Compound	Space group	System	Theory	Remark	Result	experiment
InScAu$_2$Si$_2$	P$\bar{6}$m2	-	HSE06 hybrid DFT	-	c$_{33}$ 156.2 GPa; c$_{44}$ 43.52 GPa; Poisson's ratio (Hill) 0.285; polycrystalline P-wave velocity 4.348 km s⁻¹; transverse elastic wave velocity in the polycrystal 2.385 km s⁻¹; Debye temperature (elastic) 300.9 K	-
2H delafossite AgAlO$_2$	-	-	DFT (PBEsol)	-	average electron effective mass 0.50 m_e	-
La$_4$S$_2$TeSeH$_4$	C2/m	under biaxial strain of +1.5% in the (010) plane	HSE06 hybrid DFT	-	calculated bandgap energy 2.8 eV	-
YLuNbAsO$_8$	I$\bar{4}$m2	-	TASK	-	average electron effective mass 1.76 m_e	-
In$_3$Al$_2$P$_2$As$_3$	Imm2	sheared by +1.5% between the [100] and [001] axes	MACE-MPA-0 (machine-learned potential)	-	strain energy E$_s$ 0.738 meV per atom; shear component of the stress tensor 0.611 GPa	-
Ag$_2$CuGaF$_6$	C2/m	-	HSE06 hybrid DFT	doubtful: it relaxed to a cell whose proportions differ from the given one's by over 8%	calculated bandgap energy 2.7 eV	-
TaV$_3$N$_4$	Cmm2	keeping the TaNb$_3$N$_4$ lattice	r2SCAN meta-GGA	-	mean nearest-neighbour distance 2.201 Å; mean distance between the vanadium site and the 6 closest atoms 2.229 Å	-
Ni$_5$AuSn$_6$	R$\bar{3}$	-	r2SCAN meta-GGA	-	V/N 18 Å3/atom	-
TaPd$_2$Ni	P4/mmm	under biaxial strain of -3.6% in the (001) plane	r²SCAN+rVV10	-	DOS within ~0.2 eV of E$_F$ 1.270 states/eV per atom; avg. Fermi velocity v$_F$ 1.963 10⁵ m/s; spin polarization around the Fermi energy 43.15 %; maximum atom-resolved spin moment 0.259 Bohr magnetons; strain energy E$_s$ 43.41 meV per atom; average in-plane stress (tensile positive) -14.24 GPa	-
Ca$_3$AlO$_4$F	I4/mcm	-	DFT (PBEsol)	-	c$_{13}$ 67.83 GPa; c$_{33}$ 247.7 GPa; c$_{44}$ 70.56 GPa; Poisson's ratio (Hill) 0.243; polycrystalline P-wave velocity 7.559 km s⁻¹; transverse elastic wave velocity in the polycrystal 4.401 km s⁻¹	-
B20 RuGe	-	uniaxial strain ∥ [111]: +1%	GW (G0W0@HSE06)	doubtful	calculated direct band gap 0.620 eV	unstrained RuGe (B20 cubic, P213): band gap = 0.15 eV (ceramic, electrical resistivity)
Na$_2$TeO$_4$	I4/mmm	-	r²SCAN+D3(BJ)	-	enthalpy of formation -1.5 eV/atom	Na2TeO4 (phase not stated): formation enthalpy = -1309 kJ/mol